Task: estimate the r2SCAN meta-GGA result for La$_{12}$BiMg$_3$Al$_5$Se$_{27}$ in P1, no. 1.
Answer: formation enthalpy -1.9 eV atom⁻¹

Q: What does GGA-PBEsol give for V$_3$O in C2/m, no. 12?
A: The density ρ is 6.43 g/cm³, the energy above the lowest-energy combination of other phases is 20 meV per atom and the total DOS at the Fermi energy is 0.48 per eV per atom.

Task: estimate the r2SCAN meta-GGA result for Ge$_7$Si$_3$O$_{20}$ in Cmmm, no. 65.
Answer: net magnetization 0.0 Bohr magnetons per atom

Task: estimate the G0W0 with spin-orbit coupling result for Ag2Mg3Te4 in P-43m.
Answer: calculated E$_g$ 1.9 eV

Q: What does r2SCAN+rVV10 give for Hg$_3$Sb$_4$Te$_4$F$_{28}$ in P$\bar{1}$, no. 2?
A: The volume per atom is 16 Å³/atom.

Q: What does r2SCAN meta-GGA give for Mg2SiO4 in Fd-3m?
A: The formation enthalpy is -3.0 eV atom⁻¹.
Measurements on it find a formation enthalpy of -2130 kJ/mol (298.15 K).

Task: estimate the r2SCAN meta-GGA result for the (20-21) surface of BaPt4Cu in P-6m2.
Answer: specific surface energy 1.4 J m-2

Task: estimate the r2SCAN+rVV10 result for the Rh$_2$Pd$_6$ZnIn$_7$(211) surface in Fd$\bar{3}$m, no. 227.
Answer: specific surface energy 1.4 J m-2

Q: What does r2SCAN meta-GGA give for the Tl$_2$Ba$_3$O$_6$(102) surface in I4/mmm, no. 139?
A: The specific surface energy is 0.7 J m-2.

Q: What does r2SCAN meta-GGA give for ZrTaSi$_4$ in F222, no. 22?
A: The net magnetization is 0.0 Bohr magnetons per atom.

Q: What does r2SCANh give for In$_{16}$RuMo$_7$O$_{48}$ in Cmmm, no. 65 (remark: the magnetic order is undecided)?
A: The site magnetic moment (max.) is 1.14 μ_B and the magnetisation μ$_{0M}$ is 0.03 T.

Q: What does r2SCAN meta-GGA give for NbNi in R-3m?
A: The volume per atom is 14 Å³/atom.

Task: estimate the r2SCAN meta-GGA result for Y$_2$AcSeS$_3$ in Cmcm, no. 63.
Answer: calculated E$_g$ 0.0 eV

Task: estimate the r2SCAN meta-GGA result for the HfGe(110) surface in I4$_1$/amd, no. 141.
Answer: work function 4.2 eV

Q: What does r2SCAN meta-GGA give for Bi8Ge3O18 in P1?
A: The formation enthalpy is -1.5 eV atom⁻¹.

Q: What does r2SCAN+rVV10 with independent particles and HSE06's gap, at 589 nm give for CaFe4(AsO4)2(SO4)4 in P-1 (gap: HSE06, wavelength: 589, thickness: 500)?
A: The refractive index at 589 nm (for photon energies below the direct gap) is 1.83 and the birefringence at 589 nm (if below the direct band gap) is 0.064.

Task: estimate the r2SCAN meta-GGA result for the (221) surface of TaNb in P42/mmc.
Answer: specific surface energy 2.5 J m-2

Q: What does HSE06 hybrid DFT give for SnGe$_9$ in P$\bar{1}$, no. 2?
A: The calculated E$_g$ is 0.6 eV.
In experiments on Ge0.9Sn0.1 (alloy, Fd-3m), the smallest direct gap is 0.53 eV (film, 59 nm, 82 K, photovoltage spectroscopy).

Task: estimate the r2SCAN meta-GGA result for Be$_2$Si$_3$CN$_4$ in P2$_1$, no. 4 (remark: no self-trapped carrier was found).
Answer: self-trapped hole (STH) binding energy 0.00 eV

Task: estimate the r2SCAN meta-GGA result for the neutral v$_{O}$ defect in V$_2$O$_5$ in P4/n, no. 85.
Answer: vacancy-induced change in total magnetic moment 2 μ_B

Q: What does an optimally tuned hybrid (PBE-based, with a spin-orbit correction) give for Li2CdSiTe2S2 in C2?
A: The calculated energy difference ΔE$_g$ between the smallest direct and fundamental band gaps using the optimally tuned (OT) hybrid is 0.00 eV.

Q: What does r2SCAN meta-GGA give for Cu$_{16}$SiB$_{16}$S$_{31}$ in P2, no. 3?
A: The bulk modulus B$_0$ is 121 GPa.

Task: estimate the r2SCAN meta-GGA result for PdInSn in P4$_2$/mmc, no. 131.
Answer: density ρ 8.48 g/cm³, energy above the lowest-energy combination of other phases -15 meV per atom, cohesive energy (E$_{coh}$) 3.67 eV atom⁻¹ and total DOS at the Fermi energy 0.32 per eV per atom

Q: What does r2SCAN+rVV10 give for CsCo3InSn4 in P6/mmm (remark: the magnetic order is undecided)?
A: The site magnetic moment (max.) is 1.34 μ_B, the magnetisation μ$_{0M}$ is 0.19 T, the abs((N_↑ − N_↓)/(N_↑ + N_↓)) at E$_F$ is 16 % and the E(lowest non-FM order) − E(FM) is 0.0 meV per magnetic atom.